At the PET-OMat-S (machine-learned potential) level, MoW8 (space group I4/mmm) (remark: without LO-TO splitting) shows a highest zone-center phonon of 235 cm-1. At the MEAM (force field) level, CoFeMn2 (space group R3m) shows an elastic constant C44 of 39.26 GPa, a Poisson's ratio (Hill average) of 0.362, a longitudinal speed of sound in a polycrystal of 5.406 km/s, a transverse speed of sound in a polycrystal of 2.517 km/s and an elastic Debye temperature of 369.8 K. At the r²SCAN level, tin incorporated on the germanium sublattice in GePtZr (space group P63mc) (1-in-12 replacement) shows a substitution energy of 0.42 eV. At the r²SCAN level, gallium incorporated on the aluminum sublattice (10-fold site) in AlLa (space group Cmcm) (1-in-16 replacement) shows a lattice constant a of 9.448 Å, a lattice constant b of 7.781 Å, a lattice constant c of 5.761 Å, a mean distance from the doped site to its 2 nearest neighbours of 2.753 Å and a change in volume per atom of -0.401 %. At the r2SCAN+rVV10 level, lead incorporated on the germanium sublattice (site 1 of 2) in AlFe2Ge (space group Pm-3m) (1-in-8 replacement) shows a spin polarisation near the Fermi level of -61.08 %, a net spin moment of the cell of 28.81 μB and a largest spin moment on one atom of 2.078 μB. According to PBEsol, the (100) surface of Sc3Pd2 (space group P4/mbm) (3.6 Å film) has a work function of 3.57 eV. According to r²SCAN, CdSb4Sn2Zn (space group I-4) has a volume of 33.3 Å³/atom. According to HSE06, the (11-20) surface plane of Cd3S2Te2Zn (space group P3m1) (film thickness 4.3 Å) has a surface energy of 0.19 J/m2. According to MVS, ordered Zn0.5Cd0.5Se (space group Pmn21) has an onset of strong absorption (10 per μm) of 3.694 eV, a reflectance at 589 nm of 17.77 %, a refractive index at 589 nm of 2.457, an extinction coefficient at 589 nm of 0.001, a refractive index at 193 nm of 2.230 and an extinction coefficient at 193 nm of 1.466. According to r2SCAN+rVV10, a sheet of CoBr2 (space group P-3m1) (2 layers) has a calculated band gap of 1.49 eV. In the lab, CoBr2 (P-3m1) shows a band gap of 3.0 eV (film, 1 layer, scanning tunnelling spectroscopy). At the PET-MAD-S 1.6 (machine-learned potential) level, In2Pd16Ti9 (space group C2/m) (well-separated dopants) shows an interaction energy of the pair (negative for attraction) of -0.012 eV. According to LDA, GaB2P2Sb (space group P3m1) has a calculated band gap of 0.23 eV. At the r²SCAN level, a neutral Al-on-Pd antisite in BaPd2Al9 (space group P6/mmm) (24-atom cell, from the pure elements) shows a formation energy of 3.51 eV. According to HSE06, the (110) surface plane of C5Ta3TiV (space group I4mm) (film thickness 8.7 Å) has a calculated band gap of 0.00 eV. At the PBEsol level, the (100) surface plane of Al5Co2Hf (space group I4/mmm) (film thickness 5.9 Å) shows a density of states within about 0.2 eV of the Fermi level of 0.923 states/eV per atom. According to HSE06, Nb substituting for Ti in Ti2GeN (space group P63/mmc) (1 in 16) has a density of states within about 0.4 eV of the Fermi level of 0.438 states/eV per atom. At the r2SCAN+D4 level, the (0001) surface of CaMg3 (space group P63/mmc) (10.6 Å film) (remark: doubtful) shows a density of states within about 0.2 eV of the Fermi level of 0.585 states/eV per atom. According to r2SCAN+D3(BJ), a two-dimensional (2D) nanosheet of STeW (space group Imm2) (number of layers: 1) has an electron effective mass of 0.38 m_e. According to PBEsol, Sc6GeSe2S3 (space group C2/m) has an elastic Debye temperature of 450.8 K. According to N12, ordered PtIn1.5Ga0.5 (space group Pn-3m) has a formation energy of -0.41 eV/atom. According to LDA, the (100) surface plane of Al3V4 (space group I4/mmm) (film thickness 4.7 Å) has a work function of 3.86 eV. According to MS1, Ge substituting for Pb (site 4 of 4) in Pb4SnS3Se2 (space group Imm2) (1 in 12) (remark: doubtful: the cells may differ in a second way, such as a distortion that only some of them made, so their differences needn't come from the stated change) has a calculated widest gap near the Fermi level of 0.391 eV and a calculated gap between filled and empty levels of 0.391 eV. According to r²SCAN, Br5ClPtRa (space group Cm) (remark: doubtful) has an electron effective mass of 0.48 m_e. According to r²SCAN, Sb substituting for Ru in NbRu2Al (space group Fm-3m) (1 in 16) has a substitution energy of 4.66 eV.